* RbMg2AsSe (I-4m2), -1% biaxial strain in the (001) plane: PBEsol+D3 energy relative to the unstrained cell 1.372 meV/atom, mean in-plane stress, positive in tension -0.724 GPa
* marcasite-type RuSb2, +2.4% isotropic strain within the (001) plane: PBE volume 23 Å³ per atom [observed: unstrained RuSb2 (Pnnm): volume 21.05 Å³/atom (diffraction)]
* In2FeLa (No. 65): revPBE volume 26 Å³ per atom
* MgSnO2 (P4mm): LDA volume 17 Å³ per atom
* MoTeSe, 2D form, in the SnTeSe lattice: PBE net moment 0.6 μB per atom
* GaCuSSe (No. 9), (001) plane strained biaxially by +1.5%, remaining dimensions unchanged: PBE (remark: without LO-TO splitting) top optical phonon 301 cm⁻¹
* Al4RhRu3 (No. 229): PBE density of states within about 0.2 eV of the Fermi level 0.710 states/eV per atom, shear modulus (Hill average) 105.4 GPa, Young's modulus (Hill average) 269.5 GPa, elastic constant C11 320.2 GPa, elastic constant C12 144.2 GPa, elastic constant C44 118.9 GPa
* Lu3GaO6 (No. 8): PBE calculated smallest direct gap 2.978 eV
* GeSb2S2Te2 (No. 44): r2SCAN volume 29 Å³ per atom
* AlGaNAs (No. 156), +0.75% uniaxial deformation along [0001]: PBE density of states within about 0.2 eV of the Fermi level 0.108 states/eV per atom, energy relative to the unstrained cell 0.519 meV/atom, uniaxial stress, positive in tension 1.275 GPa
* Tl2CsScF6 (I4/m): PET-MAD-S 1.6+D3(BJ) (machine-learned potential) (remark: without LO-TO splitting) top optical phonon 505 cm⁻¹
* ordered ZnS0.5Se0.5 (No. 31), +1.6% isotropic strain within the (010) plane: HSE06@PBE calculated smallest direct gap 2.566 eV